Computed values

Formula; Symmetry; System; Method; Remark; Result; observed
Mo3Rh; P63/mmc; -; r2SCAN; -; density of states within about 0.2 eV of the Fermi level 1.124 states/eV per atom; -
InAlMo2O8; P-3m1; -; r2SCAN; doubtful; mean electron mass 2.33 m_e; -
Cd3Pd3Zn2; Immm; -; PET-MAD-S 1.6 (machine-learned potential); -; elastic Debye temperature 241.2 K; -
Ti2InN; R3m; -; HISS; -; calculated band gap 0.0 eV; Ti2InN (Cr2AlC type, P63/mmc): band gap 0 eV (a metal, no gap)
BaLaCuO4; I4mm; +3% equibiaxial strain in (001), other strain components zero; r2SCAN; without LO-TO splitting; top optical phonon 477 cm-1; -
La2YCu3O6; C2/m; -; r2SCAN; doubtful; hole mass (harmonic mean over directions) 2.025 m_e; -
Be2Mg2Se3Te; R3m; uniaxial strain ∥ [1-100]: +2%, transverse dimensions constant; r2SCAN; -; "lowest optical phonon at the zone centre (negative if imaginary) 31.02 cm⁻¹; mean electronic relative permittivity 5.212; long-wavelength refractive index (mean over directions) 2.283"; -
Cs3TaTe2Po2; Fmm2; -; revM06; -; volume 49 Å³/atom; -
HfSi2GeO8; Cmm2; -; r2SCAN; -; "mean electronic relative permittivity 3.874; long-wavelength refractive index (mean over directions) 1.968"; -
zirconium germanate (ZrGeO4); Cmmm; -; N12; without LO-TO splitting; top optical phonon 788 cm-1; ZrGeO4 (I41/a): highest zone-centre phonon 802 cm⁻¹ (powder, Raman spectroscopy)
SnGe2Si3N8; R-3m; -; r2SCAN; -; hole mass (harmonic mean over directions) 1.166 m_e; -
Al2NP; R3m; -; r2SCAN; -; lowest optical phonon at the zone centre (negative if imaginary) 162.6 cm⁻¹; -
Sc2PN; R-3m; -; r2SCAN; -; "density of states within about 0.2 eV of the Fermi level 0.139 states/eV per atom; Drude plasma energy (mean over directions) 3.147 eV; Drude plasma energy (in the basal plane) 3.418 eV; Drude plasma energy (along c) 2.520 eV; resistivity times mean free path, ρλ (mean over directions) 32.74 10⁻¹⁶ Ω m²; resistivity times mean free path, ρλ (in the basal plane) 28.51 10⁻¹⁶ Ω m²"; -
Ti6InGa; P-6m2; -; HSE06; -; density of states within about 0.2 eV of the Fermi level 0.373 states/eV per atom; -
Cs3AgAuI; I4/mmm; -; PBEsol; -; energy of formation -0.6 eV/atom; -
magnesium iodide (MgI2); R-3m; -; optPBE-vdW; without LO-TO splitting; top optical phonon 253 cm-1; -
Ga2AlAsSb2; P3m1; constrained to the Ga2AlPSb2 lattice; PET-OMat-S (machine-learned potential); without LO-TO splitting; top optical phonon 331 cm-1; -
La3In2Al; P-3m1; -; PBEsol; without LO-TO splitting; top optical phonon 205 cm-1; -
NaHf2N3; P-3m1; -; PBEsol; -; "long-wavelength refractive index (mean over directions) 2.745; birefringence (extraordinary less ordinary index) -0.769"; -
orthorhombic ruthenium diboride; -; -; r2SCAN; without LO-TO splitting; top optical phonon 833 cm-1; -
TiWRhAl3; Amm2; -; SevenNet-0 (machine-learned potential); -; bulk modulus 165 GPa; -
zinc-blende ZnS; F-43m; strained +4.5% in shear between [110] and [001]; PBEsol; -; "energy relative to the unstrained cell 5.920 meV/atom; shear stress 2.178 GPa"; -
InAlPSb; R3m; -; r2SCAN; without LO-TO splitting; top optical phonon 353 cm-1; -
V2Ta; P-3m1; constrained to the V2W lattice; PBEsol; -; "resistivity from phonons at 300 K (in the basal plane) 28.89 μΩ cm; resistivity from phonons at 300 K (along c) 24.34 μΩ cm; electron-phonon coupling constant λ 1.212; electrons' mean free path at 300 K 1.920 nm"; -